Simulation summary

| Crystal | Space group | Case | Method | Remark | Result | expt. |
|---|---|---|---|---|---|---|
| Ge2Bi2Te5 | Cm | +3% biaxial strain in the (010) plane | PBE | - | lattice constant a 14.24 Å; lattice constant b 6.176 Å; lattice constant c 10.05 Å; density 6.249 g/cm³; mean distance to the nearest neighbour 2.875 Å; shortest distance from Bi to its first shell of neighbours 2.948 Å | unstrained Ge2Bi2Te5 (trigonal, P-3m1): density = 7.244 g/cm³ (from X-ray cell) |
| PbCd5Se6 | #156 | +1.2% biaxial strain in the (0001) plane | PBE | - | energy relative to the unstrained cell 1.568 meV/atom; mean in-plane stress, positive in tension 0.767 GPa | - |
| BaNdV2O5 | #123 | - | PET-OMat-S (machine-learned potential) | without LO-TO splitting | highest zone-center phonon frequency 533 cm⁻¹ | - |
| ScBiSb2Te6 | - | two-dimensional structure | HSE06 | doubtful | electron affinity 3.88 eV | - |
| SnCO4 | #5 | at 7.5 GPa | HSE06 | - | calculated smallest direct gap 3.031 eV | - |
| Hf2Cu | #227 | - | RPBE | - | volume 21.5 Å³ per atom | Hf2Cu (I4/mmm): volume = 18.64 Å³/atom (diffraction) |
| CaHfAu2Sn4 | #123 | - | PET-OMAD-S (machine-learned potential) | - | elastic constant C44 28.06 GPa | - |
| TaWS4 | #187 | +1% biaxial strain in the (0001) plane | PBE+D3(BJ) | - | density of states within about 0.2 eV of the Fermi level 0.391 states/eV per atom; energy relative to the unstrained cell 2.921 meV/atom; mean in-plane stress, positive in tension 2.732 GPa | - |
| Ca2AlTaO6 | #87 | at 8 GPa | HSE06@PBE | - | calculated smallest direct gap 6.146 eV | - |
| BaLi2S2 | #164 | - | PBE+D3(BJ) | - | volume 22.3 Å³ per atom | - |
| ordered Ga0.5Al0.5P | #115 | -1% biaxial strain in the (001) plane | PBE | - | mean electron effective mass 0.50 electron masses | - |
| ordered Zn0.5Hg0.5S0.5Se0.5 | #160 | - | LDA | - | volume 23.2 Å³ per atom | - |
| Fe | #139 | - | PBE | - | density of states within about 0.4 eV of the Fermi level 1.282 states/eV per atom; largest spin moment on one atom 1.557 μB | Fe (γ (fcc), Fm-3m): ordered moment = 0.7 μB (for Fe, approximate, metastable γ-Fe at low temperature) |
| ZrGeSi4N8 | #6 | - | PBE | doubtful: it includes the strain energy of another functional's geometry | formation energy -0.84 eV per atom | - |
| Zn7S4Se3 | #160 | +0.8% biaxial strain in the (0001) plane | MACE-MPA-0 (machine-learned potential) | - | energy relative to the unstrained cell 1.126 meV/atom; mean in-plane stress, positive in tension 1.022 GPa | - |
| ordered Ga0.5Al0.5As | #8 | - | MACE-MPA-0 (machine-learned potential) | - | volume 23.6 Å³ per atom | - |
| Sc3InN4 | P-43m | +1% biaxial strain in the (111) plane, other dimensions held | rev-vdW-DF2 | doubtful | hole mass (harmonic mean over directions) 3.681 m_e | - |
| GaAl6SbAs6 | #8 | - | r2SCAN | - | mean distance from the Sb site to its 4 nearest neighbours 2.623 Å | - |
| ZnSc2S4 | - | two-dimensional structure, on the lattice of ZnAl2S4 | PBE | doubtful | work function 6.78 eV | - |
| Tl2NCl | #31 | on the lattice of In2NCl | HSE06@PBE | doubtful: the step to a band edge, which was taken from another method's bands, may not hold here | calculated band gap 0.99 eV | - |
| Ga3AlPAs3 | Amm2 | +0.8% uniaxial strain along [010] | PBE | - | hole mass (harmonic mean over directions) 0.121 m_e; energy relative to the unstrained cell 0.457 meV/atom; uniaxial stress, positive in tension 0.865 GPa | - |
| HfZrN | #65 | +1% uniaxial strain along [010] | PET-OMat-S (machine-learned potential) | - | lowest optical phonon at the zone centre (negative if imaginary) -81.93 cm⁻¹ | - |
| PdSe2 | Pa-3 | -1% biaxial strain in the (111) plane | PBE | - | lattice constant a 6.253 Å; density 7.183 g/cm³; mean distance to the nearest neighbour 2.492 Å; shortest distance from Se to its first shell of neighbours 2.428 Å; longest distance from Se to its first shell of neighbours 2.635 Å; strain normal to the (111) plane 1.164 % | unstrained PdSe2 (distorted pyrite-type orthorhombic, Pbca): density = 6.77 g/cm³ |
| Na3AuCl4 | I4/mmm | - | PBE | - | volume 22.7 Å³ per atom | - |